DFT results

formula & space group & system & functional & remark & result & experimental value \\
\hline
ZrGeO₄ & P2₁, no. 4 & - & rigid-ion Morse (force field) & doubtful: it relaxed to a cell whose proportions differ from the given one's by over 8% & cell volume per atom 11 Å3/atom & ZrGeO4 (I41/a): volume 10.41 Å³/atom (diffraction) \\
ordered Ga₀.₇₅Al₀.₂₅P & R3m, no. 160 & (0001)-plane biaxial strain: +1.2% & revTPSS & doubtful & average electron effective mass 0.40 mₑ & - \\
W2Nb3 & Fmmm & - & PET-OMAD-S (machine-learned potential) & - & G_VRH 57.46 GPa; Young's modulus (Voigt–Reuss–Hill average) 156.9 GPa; Poisson's ratio νH in the Hill approximation 0.365; longitudinal sound velocity vl (polycrystalline) 4.596 km/s; transverse acoustic velocity vT in polycrystalline form 2.117 km/s; Debye temperature ΘD from the average sound velocity 277.6 K & - \\
Mn₂Fe₅ intermetallic & R3̄m, no. 166 & - & PBE & doubtful & lattice parameter a 2.447 angstrom; unit-cell parameter c 42.02 angstrom; mass per unit volume 8.895 g/cm³; average nearest-neighbor distance 2.438 angstrom; distance from iron to the closest atom in its first coordination shell 2.434 angstrom; d_max from Fe to its first coordination shell 2.451 angstrom & - \\
iron selenide FeSe & Cmme, no. 67 & (001)-plane biaxial strain: -1.2% & rev-vdW-DF2 & - & lattice parameter a 5.025 angstrom; b 5.117 angstrom; unit-cell parameter c 5.628 angstrom; mass per unit volume 6.188 g/cm³; average nearest-neighbor distance 2.329 angstrom; distance from selenium to the closest atom in its first coordination shell 2.329 angstrom & FeSe (Cmme): a = 5.309, b = 5.331, c = 5.487 Å (50 K, neutron powder diffraction, on the paper's own axes); unstrained FeSe (P4/nmm): density 6.7 g/cm³ (300 K) \\
wurtzite CdS & P63mc & -1.2% biaxial strain in the (0001) plane & PET-MAD-S 1.6+D3(BJ) (machine-learned potential) & - & E_strained − E_unstrained 2.047 meV atom⁻¹; mean in-plane stress σ∥ (positive = tensile) -1.090 GPa & - \\
L10 NiFe & P4/mmm, no. 123 & under uniaxial strain of +0.75% in the [001] direction & PBE & - & N(E) within ~0.2 eV of EF 0.629 states/eV per atom; Fermi-surface average of vF 4.624 10⁵ m/s; spin polarization ratio near the Fermi energy -47.85 %; highest spin moment of any atom 2.697 μB; E_strained − E_unstrained 0.347 meV atom⁻¹; uniaxial stress σ (positive in tension) 1.585 GPa & unstrained Fe0.5Ni0.5 (alloy, Fm-3m): ordered moment 2.54 μB (single crystal, for Fe, 300 K, disordered, neutron scattering) \\
BaSrPd4Bi4 & C2/m & - & PBE & - & N(E) within ~0.2 eV of EF 0.523 states/eV per atom & - \\
barium sodium sulfide BaNa₂S₂ & P3̄m1, no. 164 & - & PBEsol & - & cell volume per atom 26 Å3/atom & - \\
Cr₄GeS₈ & F4̄3m, no. 216 & - & PET-OMat-S (machine-learned potential) & without LO-TO splitting & highest phonon wavenumber at q = 0 (without LO–TO splitting) 485 cm^-1 & - \\
SbI₃ & P6₃, no. 173 & - & LDA & - & calculated minimum vertical band gap 1.869 eV & SbI3 (R-3): band gap 2.2 eV \\
GaS & P63/mmc & started as NiAs type & LDA & - & cell volume per atom 17 Å3/atom & - \\